PdNiGeSi (Pm) by r2SCAN meta-GGA => average volume per atom 14.0 Å^3/atom
NbMoCo₂ (Cmmm) by AM05 => average volume per atom 12.9 Å^3/atom
LaLuAl₂O₆ (P4/mmm), at 1.5 GPa by DFT (PBEsol) => average volume per atom 10.1 Å^3/atom
ScPb2NbO6 (Amm2), -3% biaxial strain in the (100) plane by MACE-MPA-0 (machine-learned potential) => average volume per atom 14.0 Å^3/atom
rock-salt sodium bromide by AM05+SOC => calculated minimum direct energy gap 4.070 eV [experimental value: band gap = 7.4 eV]
CuCdS₂ (P-4m2) by DFT (PBE) => formation energy per atom -0.35 eV/atom
WSO₆ (P6/mmm) by DFT-LDA => average volume per atom 12.5 Å^3/atom
Ti3Mo4 (C2/m) by DFT (PBE) => formation energy per atom -0.12 eV/atom
MoCrAlC (P6₃mc) by MACE-MPA-0 (machine-learned potential) => formation energy per atom -0.22 eV/atom
ZrPtS₄ (P2/m) by PBE+rVV10L => electron band mass 0.45 m0
Sn₂GeSi₃N₈ (Pm) by DFT (PBE) => average volume per atom 12.8 Å^3/atom
Fe₄V₄Ge₇ (I4/mmm) by DFT (PBE) => a 12.87 Å, lattice parameter c 4.931 Å
L11 PdPt by DFT (PBEsol) (remark: doubtful) => DOS within ~0.4 eV of EF 1.537 states/eV per atom
Ni₂As₂S₃Se₃ (R3) by DFT-LDA => DOS within ~0.2 eV of EF 0.696 states/eV per atom
YScO3 (Pm-3m) by DFT (PBEsol) => calculated VBM–CBM gap 2.35 eV [experimental value: YScO3 (phase not stated): band gap = 5.8 eV (film, co-sputtered on Ge)]
Li3Al2 (R-3m) by r2SCAN meta-GGA => average volume per atom 16.1 Å^3/atom
magnesium monoxide, 2D slab by HSE03 => ionization potential 5.82 eV
β-trisilicon tetranitride, +3.6% uniaxial strain along [1-100] by DFT (PBEsol) => average volume per atom 10.7 Å^3/atom [experimental value: unstrained Si3N4 (P63/m): volume = 10.39 Å³/atom (200 K, diffraction)]
PtPdSi (P-43m) by DFT (PBE) => average volume per atom 15.7 Å^3/atom
η-Hf3N2 (R-3m), -2% uniaxial strain along [0001] by RPBE => average volume per atom 14.2 Å^3/atom
AlB₅N₅Sb (Cm) by rev-vdW-DF2 (remark: doubtful: it includes the strain energy of another functional's geometry) => formation energy per atom -0.87 eV/atom
ordered Ge₀.₇₅Si₀.₂₅O₂ (Cmmm) by MACE-MPA-0 (machine-learned potential) => average volume per atom 9.3 Å^3/atom
ordered Ge₀.₂₅Si₀.₇₅O₂ (P321), P321 order with 12% unlike pairs by WC (remark: doubtful: it includes the strain energy of another functional's geometry) => configurational energy (P3 ordering taken as zero) -4.373 meV per atom
delta-MoN (P63mc) by r2SCAN meta-GGA => DOS within ~0.4 eV of EF 0.361 states/eV per atom